Computed values

DFT-HSE06 run on Al2Fe3Si3O12 (Ia-3d, cubic) finished: spin magnetic moment μS on the iron atom = 3.58 μ_B
DFT-PBE run on CsTi3Bi5 (P6/mmm) finished: lattice parameter along the a axis = 5.819 Å, unit-cell parameter c = 9.984 Å
revPBE run on Ca4Al6WO16 (I-43m) finished: polycrystalline shear modulus G = 34.7 GPa, isotropic Young's modulus = 90.7 GPa, Poisson's ratio of a randomly oriented polycrystal = 0.305, elastic modulus C11 = 103 GPa, elastic modulus C12 = 64.5 GPa, elastic modulus C13 = 64.5 GPa
vdW-DF3-opt2 run on B2 CdTm finished: enthalpy of formation = -0.34 eV/atom
HSEsol run on magnesite (MgCO3) finished: total (electronic + ionic) dielectric constant = 6.5 [lab value: static permittivity 8.1 (291 K, at 200 kHz)]
r2SCANh run on TiOBr (Pmmn, orthorhombic) finished: calculated energy band gap = 1.53 eV [lab value: band gap 1.65 eV (bulk)]
evGW0 run on orthorhombic Ba2SiO4 (Pnma), on the r2SCAN structure finished: calculated smallest valence-to-conduction band separation at the same k-point = 7.78 eV
revPBE run on zinc-blende BeSe (F-43m, cubic) finished: enthalpy of formation = -0.76 eV/atom
rev-vdW-DF2 run on tetragonal CsAuI3 perovskite (I4/mmm) finished: lattice parameter along the a axis = 8.234 Å, unit-cell parameter c = 11.993 Å [lab value: a = 8.284, c = 12.092 Å (297 K, diffraction)]
PET-OMATPES (a learned potential that was trained on r2SCAN), at its own relaxed structure and not DFT's run on beryllium carbide Be2C (Fm-3m, cubic) finished: atomic volume = 6.7 Å³/atom [lab value: volume 6.77 Å³/atom (diffraction)]
revPBE+D3 run on paraelectric SbSI (Pnma) finished: high-frequency dielectric constant = 11.6 [lab value: SbSI (phase not stated): electronic permittivity 10 (along c, 295 K)]
DFT (LDA) run on rock-salt NbC (Fm-3m) finished: net spin moment = 0.00 Bohr magnetons per atom
r2SCAN+rVV10 run on rhenium chloride ReCl3 (R-3m, rhombohedral) finished: cohesive energy per atom = 3.90 eV/atom [lab value: cohesive energy 3.65 eV per atom (heats of formation)]
PBE0 run on potassium silver vanadium oxide KAg11V4O16 (Pbca, orthorhombic) finished: calculated smallest valence-to-conduction band separation at the same k-point = 3.09 eV
B3LYP run on titanium bromide TiBr4 (Pa-3, cubic) (remark: it relaxed far from the starting structure) finished: lattice parameter along the a axis = 19.178 Å [lab value: a = 11.258 Å (diffraction)]
DFT-PBEsol run on Li2B4O7 (I41cd) finished: lattice parameter along the a axis = 9.476 Å, unit-cell parameter c = 10.542 Å [lab value: a = 9.47 Å]